1. Ag₂NiGeO₄ (Pmm2), under biaxial strain of +1% in the (001) plane: PET-OMat-S (machine-learned potential) (remark: doubtful: it relaxed to a cell whose proportions differ from the given one's by over 8%) average volume per atom 12.0 A^3/atom
2. Mg₂BiCl (R3m): MACE-MPA-0 (machine-learned potential) average volume per atom 28.0 A^3/atom
3. ordered GaP₀.₄As₀.₆ (I4̄m2): GFN1-xTB (tight binding) average volume per atom 23.4 A^3/atom
4. MnFePtNi (Pmmm): PET-OMat-S (machine-learned potential) average volume per atom 12.9 A^3/atom
5. AgCuSn (I4mm), at 16 GPa: r2SCAN meta-GGA average volume per atom 15.6 A^3/atom
6. GeSb₂Se₄ (R3̄m): DFT (PBEsol) average volume per atom 23.5 A^3/atom
7. BaZrSb6 (C2/m), +1.2% biaxial strain in the (001) plane: PET-MAD-S 1.6 (machine-learned potential) average volume per atom 32.3 A^3/atom
8. HfSc₃N₄ (Pm3̄m): r2SCAN meta-GGA average volume per atom 11.4 A^3/atom
9. L12 Pt3Ga (Pm-3m): DFT (PBE) average volume per atom 15.4 A^3/atom; vs measured: Pt3Ga (P4/mbm): volume = 14.76 Å³/atom (diffraction)
10. tetragonal lanthanum oxyfluoride: MACE-MPA-0 (machine-learned potential) average volume per atom 16.4 A^3/atom; vs measured: volume = 16.32 Å³/atom (diffraction)
11. WAu (Pm-3m): SevenNet-l3i5 (machine-learned potential) average volume per atom 17.0 A^3/atom
12. VSn2 (P6422), +2.4% uniaxial strain along [0001]: PET-OMat-S (machine-learned potential) average volume per atom 20.0 A^3/atom; vs measured: unstrained VSn2 (Fddd): volume = 20.24 Å³/atom (diffraction)